Computed values

Formula & Symmetry & Case & Theory & Remark & Result & measured \\
\hline
Zr2Ir2NiCuAl2 & P-4m2 & neutral Ni-on-Al antisite, 32-atom cell & r2SCAN & - & mean outward shift of the defect site's first shell of neighbours 0.056 Å; largest shift of a host atom 0.119 Å & - \\
rhombohedral WB$_{2}$ (tungsten diboride) & R$\bar{3}$m & - & rev-vdW-DF2 & - & density of states within about 0.2 eV of the Fermi level 0.133 states/eV per atom & - \\
rhombohedral ScHf$_{4}$N$_{5}$ & R$\bar{3}$m & $\mathrm{V_{N}}^{×}$ center (site 3 of 3), supercell size: 30 atoms, reference: pure elements & PBEsol & - & defect formation energy 3.89 eV & - \\
rhombohedral MgCd$_{6}$Se$_{6}$Te & R3m & $\mathrm{V_{Cd}}^{×}$ center (site 3 of 6), supercell size: 42 atoms, reference: pure elements & PBEsol & - & defect formation energy 3.39 eV & - \\
Ag6TaNbS8 & P-4m2 & neutral Ag vacancy (site 2 of 3), 32-atom cell, from the pure elements & HSE06 & doubtful: it includes the strain energy of another functional's geometry & defect formation energy 1.59 eV & - \\
KS & P-62m & - & PET-OMAD-S (machine-learned potential) & - & volume 29.6 Å³ per atom & - \\
triclinic Sc$_{4}$InGaON$_{5}$ & P1 & pair in the close arrangement & HSE06 & doubtful: the k-mesh, or the interpolation on it, may be too coarse & calculated widest gap near the Fermi level 2.070 eV & - \\
tetragonal La$_{2}$Ni$_{2}$In & P4/mbm & (100) slab, 7.5 Å thick layer & PBEsol & - & calculated band gap 0.00 eV & bulk La2Ni2In (tetragonal Mo2FeB2 type, P4/mbm): band gap = 0 eV (metallic, no gap) \\
hexagonal ScZnIn & P6$_{3}$mc & (11$\bar{2}$0) slab, 8.9 Å thick layer & HISS & - & calculated band gap 0.00 eV & - \\
orthorhombic iron disilicide & - & $\mathrm{Pb_{Si}}$ center (site 1 of 2), site fraction 1/16 & HSE06 & - & calculated widest gap near the Fermi level 1.198 eV; calculated gap between filled and empty levels 1.198 eV & undoped FeSi2 (β, Cmce): band gap = 0.89 eV (direct, optical absorption) \\
orthorhombic NiTi & Pnma & $\mathrm{Nb_{Ti}}$ center, site fraction 1/16 & r2SCAN & - & density of states within about 0.4 eV of the Fermi level 0.891 states/eV per atom & - \\
trigonal In$_{2}$Ga$_{2}$PSb$_{3}$ & P3m1 & (11$\bar{2}$0) slab, 10.8 Å thick layer & r2SCAN+D3(BJ)-ATM & - & ionization potential 4.90 eV & - \\
orthorhombic MgOsO$_{4}$ & Cmmm & - & PBEsol & - & energy of formation -1.62 eV per atom & - \\
tetragonal Cs$_{2}$TeI$_{4}$ & I4/mmm & $\mathrm{V_{Te}}^{×}$ center, supercell size: 28 atoms, reference: pure elements & r2SCAN+D3(BJ)-ATM & doubtful: it includes the strain energy of another functional's geometry & defect formation energy 1.96 eV & - \\
rhombohedral Cu$_{4}$Rh$_{2}$Al$_{9}$ & R3 & - & PBEsol & - & volume 14.8 Å³ per atom & - \\
tetragonal MnAu$_{2}$Ag & I$\bar{4}$m2 & (100) slab, 6.0 Å thick layer & TASK & - & net moment 1.21 μB per atom & - \\